DFT results

| crystal | space group | case | functional | remark | result | measured |
|---|---|---|---|---|---|---|
| ZrFeCo4 | F-43m | - | PBEsol+DMFT | - | maximum PM-phase persistent d-shell moment 2.564 μB; highest instantaneous on-site magnetic moment of the d electrons 2.769 μB | - |
| LiBrF6 | R-3m | - | optB88-vdW | - | ΔE_f -1.47 eV atom⁻¹ | - |
| Ni3CoTi4 | P-1, No. 2 | ordered, space group P-1, 50% unlike pairs | LDA | doubtful: it includes the strain energy of another functional's geometry | E_rel (reference: Cm ordering, 50% unlike pairs) -2.649 meV per atom | - |
| NiSr3N3 | Cmcm, No. 63 | - | MACE-MPA-0 (machine-learned potential) | - | lowest zone-center optical phonon frequency (negative if imaginary) 74.99 cm^-1 | - |
| LiAg2TaSe4 | I-4 | - | r²SCAN | - | ρ 5.736 g/cm^3; average distance from each atom to its closest neighbor 2.491 Å; a-axis length 5.988 Å; unit-cell parameter c 11.62 Å; mean Ta-site bond distance (CN = 4) 2.410 Å | - |
| Ni10Pd4CoFe | C2/m, No. 12 | uniaxially strained by +0.5% along [010] | HSE03 | - | magnetic moment 0.92 μB/atom | - |
| ScAgSe2 | P-3m1 | +2.25% biaxial strain in the (10-10) plane, other dimensions held | HSE | - | average distance from each atom to its closest neighbor 2.780 Å; shortest center-to-vertex distance in the Ag coordination polyhedron 2.932 Å; longest Ag bond length in the first coordination shell 2.954 Å | - |
| Co2Mn13 | C2/m, No. 12 | - | GGA-PBEsol | doubtful | magnetic moment 0.15 μB/atom | - |
| FeRu2LaO6 | R3, No. 146 | - | rSCAN | - | N(E) within ~0.2 eV of E_F 0.991 states/eV per atom; spin polarization P close to the Fermi level 3.67 %; highest spin magnetic moment among all atomic sites 3.890 μB | - |
| AuNa5As2 | R-3m, No. 166 | - | GGA-PBEsol | - | calculated direct band gap 0.753 eV | - |
| zinc metasilicate (ZnSiO3) | Pnma, No. 62 | - | TASK | - | electron effective mass m* 0.37 m₀ | - |
| Co2AgCu | Pmma | - | r²SCAN | - | magnetic moment 0.91 μB/atom | - |
| Zr3PdNiCuAl3 | P-6 | -0.75% biaxial strain in the (11-20) plane | EAM (force field) | - | ΔE vs. the undeformed cell 0.459 meV per atom; mean in-plane stress σ_∥ (positive = tensile) -0.574 GPa | - |
| NiPt2Fe | Pmmm, No. 47 | - | rVV10 | - | magnetic moment 1.07 μB/atom | - |
| Cu3IrCd8 | Pm-3m | - | optB88-vdW | - | N(E) within ~0.4 eV of E_F 0.400 states/eV per atom | - |
| phosphorus pentaiodide (PI5) | P4/nmm, No. 129 | under an applied pressure of 2 GPa | r2SCAN+D3(BJ) | - | calculated band gap 0.00 eV | - |
| bcc sulfur hexafluoride | Im-3m, No. 229 | under an applied pressure of 6 GPa | PET-OMAD-S+D3(BJ) (machine-learned potential) | - | atomic volume 11.4 Å^3/atom | SF6 (C2/m) at ambient pressure: volume 12.64 Å³/atom (diffraction) |
| Ga2Sb2Te5Se | P1, No. 1 | - | GGA-PBEsol | - | atomic volume 32.0 Å^3/atom | - |
| Pb4Si7C | P3m1, No. 156 | - | LDA | doubtful: it includes the strain energy of another functional's geometry | ΔE_f 0.68 eV atom⁻¹ | - |
| rhombohedral molybdenum diboride | - | - | HSE | - | N(E) within ~0.2 eV of E_F 0.244 states/eV per atom | - |
| SnZrScN | P-6m2, No. 187 | same cell size and shape as ScTiSnN | GGA-PBEsol | - | N(E) within ~0.2 eV of E_F 0.301 states/eV per atom | - |
| Ni3In | I4/mmm | - | r²SCAN | - | compression modulus 175 GPa | - |
| Mo2TiS2Se4 | P3m1, No. 156 | uniaxially strained by -2% along [1-100] | rev-vdW-DF2 | - | N(E) within ~0.2 eV of E_F 0.262 states/eV per atom; ΔE vs. the undeformed cell 4.028 meV per atom; uniaxial stress (tension positive) -3.111 GPa | - |
| AlW5Ti6 | Immm, No. 71 | uniaxial strain ∥ [100]: +3%, transverse dimensions constant | r²SCAN | - | N(E) within ~0.4 eV of E_F 1.071 states/eV per atom; ΔE vs. the undeformed cell 10.57 meV per atom; uniaxial stress (tension positive) 7.482 GPa | - |